We ran DFT (r2SCAN) on Ge2Sb2Se2Te3 [Cm] ((100) biaxial strain, ε = -1.5%) and found that its computed band gap is 0.0 eV. When AlGaInAs3 [Imm2] is calculated with hybrid DFT (HSE06), the computed band gap is 1.1 eV. When Cs2NaAlF6 [Fm-3m] is calculated with PBE0@PBE, the computed band gap is 10.0 eV. When SnTi2Ba3O9 [Cmm2] is calculated with hybrid DFT (HSE06), the computed band gap is 3.9 eV. When Pt3SSe5 [P3m1] ((0001) biaxial strain, ε = +1.5%) is calculated with DFT-PBEsol, the computed band gap is 0.0 eV. When HgLiB2C2 [P-3m1] (external pressure of 8 GPa) is calculated with DFT (LDA), the computed band gap is 0.0 eV. We ran hybrid DFT (HSE06) on SiGe [Cm] and found that its computed band gap is 1.1 eV. As measured, Si0.5Ge0.5 (alloy, amorphous) has an optical gap of 1.43 eV (film, hydrogenated a-Si,Ge:H, about 50 at.% Ge, magnetron sputtered, Tauc plot). We ran PBEsol+D3(BJ) on a sheet of Ga2SeS and found that its computed band gap is 1.9 eV. When Mo2SSe2Te [P3m1] (external pressure of 4 GPa) is calculated with PBE0, the computed band gap is 1.3 eV. When Al2InP2As [P3m1] is calculated with HSEsol, the computed band gap is 1.4 eV. When HfSSe [P3m1] (-3% uniaxial strain along [0001]) is calculated with GW (G0W0 from PBE), the computed band gap is 1.2 eV. When Cs2Pb2Cl3Br3 [Cm] is calculated with HSE06@PBE, the computed band gap is 2.1 eV. Experiment gives CsPbBr1.5Cl1.5 (alloy, Pnma) a band gap of 2.6 eV (diffuse reflectance). We ran vdW-DF on SnGe5C2 [P3m1] and found that its computed band gap is 0.0 eV. We ran DFT-PBEsol on Al5GaSb3As3 [Pm] (uniaxial strain ∥ [001]: +0.5%) and found that its computed band gap is 0.5 eV. When FeSi-type RuSi is calculated with SCAN, the computed band gap is 0.3 eV. In experiments on it, the band gap is 0.26 eV (electrical transport). When Ge2SiC [P-6m2] (at 2 GPa) is calculated with HSE03, the computed band gap is 0.0 eV. When GeSnO3 [Pm-3m] is calculated with DFT-PBEsol, the computed band gap is 1.7 eV. When Hf2ZrPb3O9 [Cm] is calculated with DFT-PBEsol, the computed band gap is 3.0 eV. We ran revPBE on Zn2MgO3 [I-4m2] (+2.4% (001) biaxial strain, out-of-plane dimension fixed) and found that its computed band gap is 1.3 eV. In the lab, Zn2MgO3 (alloy, P63mc) shows a band gap of 3.99 eV (film, optical transmission). When As4S3Te3 [Immm] (external pressure of 2 GPa) is calculated with PBE+D3(BJ), the computed band gap is 0.0 eV. We ran DFT-PBEsol on YScGaN3 [P3m1] (on the lattice of YScInN3) and found that its computed band gap is 0.9 eV. We ran HSE06@PBE on Mo3WS8 [Pmm2] ((001) biaxial strain, ε = +1.6%) and found that its computed band gap is 1.4 eV. When TaTiAl10 [P312] is calculated with DFT-PBEsol, the computed band gap is 0.0 eV. We ran HSE06@PBE on AlGa2N3 [I-4m2] and found that its computed band gap is 3.8 eV. Measurements on AlGa2N3 (alloy, P63mc) find a band gap of 4.09 eV (film, photoluminescence peak).